First-principles data

We ran HSE06 on Hf<sub>3</sub>TaON<sub>5</sub> in P1 and found that its E<sub>form</sub> is -1.88 eV atom⁻¹.
When boehmite (AlO(OH)) in Cmc2<sub>1</sub> is calculated with r2SCAN+D4, the magnetic moment is 0.00 μB per atom.
We ran HSE06 on RbGaS<sub>3</sub> in P2<sub>1</sub>/c and found that its calculated direct band gap is 3.55 eV.
We ran r2SCAN on U<sub>2</sub>MnSi<sub>3</sub> in Pmm2 and found that its magnetic moment is 0.45 μB per atom.
When GdPtCu<sub>2</sub>Zn<sub>2</sub> in Cm is calculated with r2SCAN+rVV10, the theoretical density is 10.83 g/cm^3, the formation energy ΔE<sub>cp</sub> relative to the most competing phases is 59 meV atom⁻¹, the E<sub>coh</sub> is 4.15 eV atom⁻¹ and the D(E<sub>F</sub>) is 0.41 per eV per atom.
We ran PBE on tetragonal CeAu4In2 in I4/mmm and found that its magnetic moment is 0.00 μB per atom.
When Ce<sub>3</sub>MnBi<sub>5</sub> in P6<sub>3</sub>/mcm is calculated with PBE, the magnetic moment is 0.70 μB per atom.
We ran r2SCAN+rVV10 on Bi2O3 in Fd-3m and found that its volume is 17.5 Å^3/atom. Experimentally, Bi2O3 (P-421c) has a volume of 16.91 Å³/atom (diffraction).
We ran PBE on NdNbB<sub>2</sub>S in P3m1 and found that its theoretical density is 6.83 g/cm^3 and its D(E<sub>F</sub>) is 0.21 per eV per atom.
When BaCrF<sub>4</sub> in R-3 is calculated with r2SCAN+U, the magnetic moment is 0.67 μB per atom.
When Gd<sub>2</sub>Co<sub>5</sub>B<sub>4</sub> in Fmmm is calculated with r2SCAN, the E<sub>form</sub> is -0.42 eV atom⁻¹.
When Ag<sub>2</sub>Se in Pnma is calculated with r2SCAN+rVV10, the bulk modulus K is 74 GPa.
When Y2FeSbO7 in Imma is calculated with r2SCAN+U, the calculated band gap E<sub>g</sub> is 2.43 eV.
When a (0001)-oriented Zr<sub>4</sub>Re<sub>5</sub>Tc<sub>3</sub> surface in P-6m2 is calculated with r2SCAN, the surface energy γ is 2.96 J/m^2.
We ran r2SCAN on CsFeVSe<sub>4</sub> in I-4 and found that its theoretical density is 4.33 g/cm^3, its formation energy ΔE<sub>cp</sub> relative to the most competing phases is 29 meV atom⁻¹ and its E<sub>coh</sub> is 3.78 eV atom⁻¹.
We ran PET-OMAD, quasi-harmonic to first order (on a structure that the potential relaxed and DFT didn't) on ScAl(BO<sub>3</sub>)<sub>2</sub> in R-3 and found that its orientationally averaged coefficient of linear thermal expansion α at 300 K from a machine-learned interatomic potential is 4.6 ppm/°C, its average linear CTE (300–1000 K, MLIP) is 6.2 ppm/°C, its Grüneisen γ (300 K, ML potential) is 0.86, its α<sub>a</sub>(300 K) from a machine-learned interatomic potential is 5.0 ppm/°C, its linear thermal expansivity parallel to b at T = 300 K (machine-learned force field) is 5.0 ppm/°C and its thermal expansion coefficient along the c axis at 300 K from a machine-learned potential is 3.8 ppm/°C.
We ran rev-vdW-DF2 on LiBO2 in I-42d and found that its volume is 7.2 Å^3/atom. When LiBO2 (P21/c) is measured, the volume is 9.26 Å³/atom (diffraction).
When tetragonal KMnO2 in I-42d is calculated with r2SCAN+rVV10, the E<sub>form</sub> is -1.92 eV atom⁻¹.
We ran HSE06 on BaSe2 in C2/c and found that its calculated direct band gap is 1.75 eV.
When NaCa<sub>2</sub>Fe<sub>2</sub>O<sub>5</sub> in P-1 is calculated with r2SCAN+U, the theoretical density is 4.16 g/cm^3.
When HeCoF<sub>3</sub> in I4<sub>1</sub>/a is calculated with r2SCAN+U, the volume is 13.5 Å^3/atom.
When Tl2BrCl in R-3m is calculated with an optimally tuned hybrid with spin-orbit coupling, the calculated band gap E<sub>g</sub> is 3.36 eV.
When YbCuAs in P-62m is calculated with r2SCAN, the modulus of elasticity in shear is 44 GPa and the modulus of elasticity in tension is 112 GPa.
We ran PBE on Zr<sub>2</sub>Rh<sub>3</sub>Sn<sub>3</sub> in P6<sub>3</sub>/mcm and found that its theoretical density is 8.88 g/cm^3, its formation energy ΔE<sub>cp</sub> relative to the most competing phases is 99 meV atom⁻¹, its E<sub>coh</sub> is 5.48 eV atom⁻¹ and its D(E<sub>F</sub>) is 0.63 per eV per atom.
When YSbO<sub>4</sub> in P2/c is calculated with r2SCAN, the magnetic moment is 0.00 μB per atom.
We ran r2SCAN on β-FePO<sub>4</sub> and found that its maximum on-site magnetic moment is 3.76 μ_B, its J<sub>s</sub> is 0.00 T and its energy by which FM order is favored over the best competing order is -36 meV per magnetic atom. In experiments on FePO4 (Pnma), the ordered moment is 4.15 μB (for Fe, at 2 K, by neutron diffraction, on a powder).
When LuWN3 in R3c is calculated with r2SCAN+rVV10, the magnetic moment is 0.00 μB per atom.
We ran r2SCAN on LiNiF<sub>4</sub> in I4<sub>1</sub>md and found that its theoretical density is 3.88 g/cm^3, its formation energy ΔE<sub>cp</sub> relative to the most competing phases is 10 meV atom⁻¹ and its E<sub>coh</sub> is 4.01 eV atom⁻¹.
We ran r2SCAN+rVV10 on LiMn<sub>4</sub>P<sub>3</sub> in I-4m2 and found that its theoretical density is 3.70 g/cm^3, its formation energy ΔE<sub>cp</sub> relative to the most competing phases is 93 meV atom⁻¹ and its E<sub>coh</sub> is 3.82 eV atom⁻¹.
When Zn<sub>2</sub>Ni<sub>3</sub>Co<sub>2</sub>Se<sub>7</sub> in C2 (transition: Curie) is calculated with r2SCAN linear response, Monte Carlo, the T<sub>C</sub> from linear-response J<sub>ij</sub> is 308 K.
When double perovskite LiLa<sub>2</sub>VO<sub>6</sub> is calculated with PBE, the theoretical density is 6.26 g/cm^3, the formation energy ΔE<sub>cp</sub> relative to the most competing phases is 134 meV atom⁻¹ and the E<sub>coh</sub> is 6.29 eV atom⁻¹.
We ran r2SCAN on BaO in Cmcm and found that its E<sub>form</sub> is -2.73 eV atom⁻¹. Experimentally, BaO (Fm-3m) has a formation enthalpy of -548.2 kJ/mol (298 K, Kubaschewski thermochemical tables).